DFT results

Calculations on tetragonal ZrP₂S₆ (space group P4₂/m) with DFT-PBE yield a formation energy of -0.69 eV per atom.
Calculations on a sheet of GeBiSbSe4 (space group R3m) (1 layer) with r2SCAN+rVV10 (remark: doubtful: it includes the strain energy of another functional's geometry) yield a formation energy of -0.24 eV per atom.
Calculations on hexagonal Sr₃AlN₃ (space group P6₃/m) with PW91 yield a formation energy of -1.13 eV per atom.
With DFT-PBE, we obtain for chalcopyrite ZnSiAs2 (space group I-42d) a formation energy of -0.19 eV per atom. Experiment gives it a formation enthalpy of -92.9 kJ/mol.
With revPBE, we obtain for cubic Ba₂LaPO₆ (space group Fm-3m) a formation energy of -2.47 eV per atom.
With r2SCAN+rVV10, we obtain for Sn3Ge5 (space group P-43m) a formation energy of 0.04 eV per atom.
Calculations on an ultrathin sheet of CdI2-type hafnium diselenide (1 layer) with LAK (remark: doubtful: it includes the strain energy of another functional's geometry) yield a formation energy of -1.44 eV per atom.
With optB88-vdW, we obtain for a sheet of LiTa2S4 (space group P-3m1) (1 layer) (remark: doubtful: it includes the strain energy of another functional's geometry) a formation energy of -1.37 eV per atom.
With LAK, we obtain for Li3Cl2I (space group I4/mmm) (remark: doubtful: it includes the strain energy of another functional's geometry) a formation energy of -1.83 eV per atom.
With PBE+D3(BJ), we obtain for an ultrathin sheet of monoclinic Sb₄SeS₅ (space group Cm) (1 layer) a formation energy of -0.27 eV per atom.
With DFT-PBEsol, we obtain for trigonal Cd₆S₃TeSe₂ (space group P31m) (remark: doubtful: it includes the strain energy of another functional's geometry) a formation energy of -0.54 eV per atom.
Calculations on HfNb2TiO8 (space group Pmmm) with DFT-PBEsol yield a formation energy of -2.99 eV per atom.
Calculations on Ag2Cu3NiSn2 (space group Amm2) with PET-OMat-S (machine-learned potential) yield a formation energy of 0.04 eV per atom.
Calculations on Hf2TaGe4Si2 (space group C222) with DFT-PBEsol yield a formation energy of -0.51 eV per atom.
Calculations on cubic SnSe₂O₆ (space group Pa-3) with DFT-PBE yield a formation energy of -1.06 eV per atom.
With revPBE, we obtain for hexagonal SrAg₅ (space group P6/mmm) (remark: doubtful: it includes the strain energy of another functional's geometry) a formation energy of -0.20 eV per atom.
With PET-MAD-S 1.6 (machine-learned potential), we obtain for an ultrathin sheet of rhombohedral InSbTe₃ (space group R3m) (1 layer) (remark: doubtful: it includes the strain energy of another functional's geometry) a formation energy of -0.25 eV per atom.
With DFT-r2SCAN, we obtain for monoclinic AlNi (space group C2/m) (remark: doubtful: it includes the strain energy of another functional's geometry) a formation energy of -0.48 eV per atom. In experiments on AlNi (Pm-3m), the formation enthalpy is -118 kJ/mol, or -0.611 eV/atom.
With DFT-PBE, we obtain for CrMoCN (space group P-6m2) (remark: doubtful: it includes the strain energy of another functional's geometry) a formation energy of -0.35 eV per atom.
With DFT-PBE, we obtain for Sc2InAlO6 (space group R3) a formation energy of -2.86 eV per atom.
Calculations on TaVO5 (space group P21/m) with DFT-PBEsol yield a formation energy of -2.61 eV per atom.
Calculations on rhombohedral Al₃GaO₆ (space group R3) with DFT-PBEsol (remark: doubtful: it includes the strain energy of another functional's geometry) yield a formation energy of -2.77 eV per atom.
Calculations on rhombohedral GaAlNP (space group R3m) with MACE-MPA-0 (machine-learned potential) yield a formation energy of -0.56 eV per atom.
With DFT-PBE, we obtain for monoclinic BaSr₃Zr₄O₁₂ (space group Pm) a formation energy of -3.31 eV per atom.
With SevenNet-0 (machine-learned potential), we obtain for monoclinic InBiF₄ (space group P2₁) (remark: doubtful: it relaxed to a cell whose proportions differ from the given one's by over 8%) a formation energy of -2.14 eV per atom.
Calculations on CsPbBrCl₂ perovskite (space group P4/mmm) with DFT-PBEsol yield a formation energy of -1.49 eV per atom.
Calculations on orthorhombic AlGaZnO₄ (space group Imma) with MACE-MPA-0 (machine-learned potential) yield a formation energy of -2.35 eV per atom.
Calculations on ZrTa2Si6 (space group C222) with DFT-PBE yield a formation energy of -0.50 eV per atom.
Calculations on beta-silver(I) selenide with DFT-PBEsol (remark: doubtful: it includes the strain energy of another functional's geometry) yield a formation energy of -0.05 eV per atom. In experiments on it, the formation enthalpy is -0.15 eV/atom (298 K, thermochemical tables).
Calculations on orthorhombic In₂GaN₂As (space group Imm2) with DFT-r2SCAN (remark: doubtful: it includes the strain energy of another functional's geometry) yield a formation energy of -0.08 eV per atom.
With DFT-PBE, we obtain for monoclinic Mn₃Cu₂AuSn₂ (space group Pm) a formation energy of 0.13 eV per atom.
With DFT (LDA), we obtain for an ultrathin sheet of monoclinic Hf₂Te₃S₃ (space group Pm) (1 layer) (remark: doubtful: it includes the strain energy of another functional's geometry) a formation energy of -0.90 eV per atom.